crystal, symmetry, measured, theory, cell volume per atom [Å3/atom]
Ti₂YSi₂, "I4/mmm, No. 139", -, r²SCAN, 18.5
Bi₃Ca₅Cl, "P6₃/mcm, No. 193", -, r²SCAN, 29.4
ferrous perrhenate, "C2/m, No. 12", -, HSE, 17.7
N₂S₃O₅, "Cm, No. 8", -, r2SCAN+D4, 16.4
BiB₂O₃F₃, "R3, No. 146", -, HSE, 11.2
FeLaN₂, "I4̄2d, No. 122", -, r²SCAN, 14.3
Bi₃EuO₄Cl₃, "I4mm, No. 107", -, r2SCAN+rVV10, 18.6
Fe2OCl4, C2/m, -, r2SCAN+U, 25.2
LiBePO4, R3, -, r²SCAN, 9.7
Fe2Ni3S2, R-3m, -, GGA-PBEsol, 12.6
TaIrSi, Pnma, volume = 14.64 Å³/atom (diffraction), GGA-PBE, 14.9
Ga₃DyGe₃, "R3, No. 146", -, r²SCAN, 22.3